{"compound": "ordered GaP0.4As0.6", "space_group": "Imm2", "experiment": "GaP0.4As0.6 (alloy, F-43m): band gap 1.91 eV (300 K)", "method": "HSEsol", "calculated VBM–CBM gap [eV]": 1.8}